| compound | symmetry | system | functional | remark | result | experimental value |
|---|---|---|---|---|---|---|
| Al2In2P3As | P3m1 | - | DFT-HSE06 | - | calculated band gap 2.16 eV | - |
| InS | Pnnm | biaxially strained by -1% in the (100) plane | DFT-r2SCAN | - | lattice constant a 4.806 Å; lattice constant b 10.55 Å; lattice constant c 3.924 Å; density 4.904 g/cm³; mean distance to the nearest neighbour 2.520 Å; shortest distance from S to its first shell of neighbours 2.520 Å | InS (orthorhombic, Pnnm): a = 4.451, b = 10.65, c = 3.946 Å (single crystal, 275 K, single-crystal X-ray diffraction, on the paper's own axes); unstrained InS (Pnnm): density = 5.18 g/cm³ |
| AlCs₂H₅ | P4/mmm | - | SevenNet-0 (machine-learned potential) | without LO-TO splitting | highest zone-center phonon 1438 cm-1 | - |
| SnAlSe | P4/nmm | - | MACE-MPA-0 (machine-learned potential) | without LO-TO splitting | highest zone-center phonon 187 cm-1 | - |
| PdRb₂SSe | C2/m | - | AM05 | - | formation energy -0.84 eV/atom | - |
| ordered Cd₀.₅Zn₀.₅S | R3m | shear strain of +3% between the [0001] and [112̄0] directions | DFT-r2SCAN | without LO-TO splitting | highest zone-center phonon 337 cm-1 | - |
| rutile O₂Sn | P4₂/mnm | biaxially strained by +1% in the (100) plane | LC-ωPBE | - | calculated smallest direct gap 8.303 eV | unstrained O2Sn (rutile, P42/mnm): band gap = 3.5 eV |
| BaO₆RhSi | P312 | - | HSE12s | - | largest spin moment on one atom 1.356 μB | - |
| BiI₂LaO₂ | P4mm | - | SCAN | - | calculated smallest direct gap 2.167 eV | - |
| ordered PdAl₀.₇₅In₁.₂₅ | P4̄3m | - | DFT-r2SCAN | - | bulk modulus 100 GPa | - |
| AlCaMgZn | F4̄3m | - | DFT-HSE06 | - | bulk modulus 43 GPa | - |
| O₈Sc₃Y | Cm | - | r²SCAN+D3(BJ)-ATM | - | mean electronic relative permittivity 4.330; long-wavelength refractive index (mean over directions) 2.081 | - |
| Al₃Fe₄Ge | P4/mmm | - | PET-OMat-S (machine-learned potential) | - | elastic constant C44 113.1 GPa; Poisson's ratio (Hill average) 0.279; longitudinal speed of sound in a polycrystal 6.534 km/s; transverse speed of sound in a polycrystal 3.617 km/s; elastic Debye temperature 525.9 K | - |
| FeTa₂Zn₃ | R3̄m | - | DFT-PBEsol | not the ground state | transverse speed of sound in a polycrystal 2.823 km/s; elastic Debye temperature 388.9 K | - |
| CsF₇LuY | Amm2 | lattice parameters set to CsLuScF₇ values | TPSS | - | calculated band gap 7.01 eV | - |
| GaHfLiPt | F4̄3m | - | DD-RSH-CAM | - | calculated smallest direct gap 2.320 eV | - |